DFT results

Task: estimate the r2SCAN result for B19 WIr (Pmma).
Answer: cell volume per atom 14.9 Å³/atom
Experimentally, WIr (Pmma) has a volume of 14.78 Å³/atom (diffraction).